| Compound | Symmetry | System | Theory | Remark | Result | experiment |
|---|---|---|---|---|---|---|
| CH4N2Se | Pnma, no. 62 | - | HSE06+D3 | - | computed smallest direct gap 4.240 eV | - |
| Hg3PbTe4 | P-43m | - | hybrid DFT (HSE06) | - | computed bandgap 0.42 eV | - |
| TaW7 | C2/m, no. 12 | - | DFT (r2SCAN) | - | D_calc 18.91 g/cm3; average nearest-neighbor distance 2.747 Å; a 5.510 Å; b 9.004 Å; c 5.277 Å; angle between the a and c axes of the conventional cell 99.97 ° | - |
| GaAl3P2As2 | Amm2, no. 38 | - | hybrid DFT (HSE06) | - | mean atomic volume 21.7 Å³/atom | - |
| Fe5CoAl2 | Pbam, no. 55 | lattice parameters set to Fe5CoGa2 values | DFT (PBEsol) | - | optical reflectivity at a wavelength of 589 nm 65.61 %; real part of the complex refractive index at 589 nm 2.591; extinction coefficient κ (λ = 589 nm) 4.152; real part of the complex refractive index at 193 nm 1.526; extinction coefficient κ (λ = 193 nm) 1.895 | - |
| USAs | P4/nmm | - | AM05 | - | DOS near EF (about ±0.2 eV) 1.677 states/eV per atom; near-EF spin polarization 74.47 %; highest spin magnetic moment among all atomic sites 2.055 μ_B | ordered moment = 1.24 μB (for U, 4 K, neutron powder diffraction) |
| NaNbO2 | P-6m2, no. 187 | - | MACE-MPA-0 (machine-learned potential) | without LO-TO splitting | top zone-centre optical mode 533 cm⁻¹ | - |
| TaRu8 | I4/mmm | - | SevenNet-0 (machine-learned potential) | - | mean atomic volume 14.6 Å³/atom | - |
| SnSeTe | P3m1, no. 156 | lattice parameters set to PtSeTe values | DFT-LDA | - | computed bandgap 0.00 eV | - |
| CrPt2In | P4/mmm | -2.4% biaxial strain in the (001) plane | DFT (r2SCAN) | - | mean atomic volume 15.9 Å³/atom | - |
| Al2SnS | I-42d, no. 122 | - | DFT (PBEsol) | - | lowest zone-center optical phonon frequency (negative if imaginary) 61.46 cm⁻¹ | - |
| PbCdTe2 | R3m, no. 160 | - | HSE03 | - | computed bandgap 1.32 eV | - |
| Cd2SeTe | - | two-dimensional (2D) nanosheet | rMS-RPBEl | - | DOS near EF (about ±0.2 eV) 0.187 states/eV per atom | - |
| γ-Ti3O5 | - | - | DFT (r2SCAN) | - | formation energy -3.26 eV atom⁻¹ | Ti3O5 (monoclinic, C2/m): formation enthalpy = -2456 kJ/mol, or -3.182 eV/atom (298 K) |
| TiAu4 | I4/m, no. 87 | +3% uniaxial deformation along [110] | DFT (PBEsol) | - | mean atomic volume 16.6 Å³/atom | - |
| D022 NbAl3 | - | - | DFT (PBEsol) | - | mean atomic volume 15.7 Å³/atom | - |